Volume, by material and method

### HoCrO4 (I41/amd)
| source | value | notes |
|---|---|---|
| MACE-MPA-0 (machine-learned potential) | 13.5 Å³/atom | calculated |
| DFT (PBE) | 13.29 Å³/atom | calculated |
| hybrid DFT (HSE06) | 12.93 Å³/atom | calculated |
| measured | 13.21 Å³/atom | diffraction |

### Ni(C2H8N2)(C2O4) (C2/m)
| source | value | notes |
|---|---|---|
| r2SCAN+rVV10 | 8.24 Å³/atom | calculated |
| rVV10 | 8.487 Å³/atom | calculated |
| measured | 8.53 Å³/atom | 293 K, diffraction |

### In2(HPO3)3 (P63/m)
| source | value | notes |
|---|---|---|
| DFT (r2SCAN) | 13.63 Å³/atom | calculated |
| measured | 13.34 Å³/atom | 293 K, diffraction |

### ilesite (MnSO4·4H2O)
| source | value | notes |
|---|---|---|
| r2SCAN+U+rVV10 | 8.82 Å³/atom | calculated |
| measured | 9.23 Å³/atom | 293 K, diffraction |
| measured | 9.23 Å³/atom | diffraction |

### CeFeSi-type GdTiGe
| source | value | notes |
|---|---|---|
| DFT (r2SCAN) | 21.46 Å³/atom | calculated |
| measured | 21.32 Å³/atom | diffraction |

### Sb2(HPO3)3 (P-1)
| source | value | notes |
|---|---|---|
| r2SCAN+rVV10 | 13.59 Å³/atom | calculated |
| DFT (r2SCAN) | 14.28 Å³/atom | calculated |
| measured | 13.85 Å³/atom | diffraction |

### UO2Cl2 (Pnma)
| source | value | notes |
|---|---|---|
| DFT (r2SCAN) | 21.56 Å³/atom | calculated |
| r2SCAN+U | 21.64 Å³/atom | calculated |
| DFT (PBE) | 22.7 Å³/atom | calculated |
| measured | 20.99 Å³/atom | diffraction |

### HfSb2 (Pnnm)
| source | value | notes |
|---|---|---|
| DFT (PBEsol) | 23.52 Å³/atom | calculated |
| MACE-MPA-0 (machine-learned potential) | 23.98 Å³/atom | calculated |
| DFT (r2SCAN) | 24.3 Å³/atom | calculated |
| measured | 24.00 Å³/atom | diffraction |

### C18H16IS8 (P-1)
| source | value | notes |
|---|---|---|
| r2SCAN+rVV10 | 12.2 Å³/atom | calculated |
| measured | 12.78 Å³/atom | 293 K, diffraction |

### C4H8BrNO2 (P212121)
| source | value | notes |
|---|---|---|
| r2SCAN+rVV10 | 9.7 Å³/atom | calculated |
| measured | 9.98 Å³/atom | 90 K, diffraction |

### C30H22 (P-1)
| source | value | notes |
|---|---|---|
| r2SCAN+rVV10 | 9.27 Å³/atom | calculated |
| measured | 9.78 Å³/atom | 93 K, diffraction |
| measured | 9.72 Å³/atom | 100 K, diffraction |
| measured | 10.15 Å³/atom | 150 K, diffraction |

### C18H10Cl2 (P-1)
| source | value | notes |
|---|---|---|
| r2SCAN+rVV10 | 10.17 Å³/atom | calculated |
| r2SCAN+D3(BJ) | 10.27 Å³/atom | calculated |
| HSE06+D3 | 10.72 Å³/atom | calculated |
| measured | 10.80 Å³/atom | 293 K, diffraction |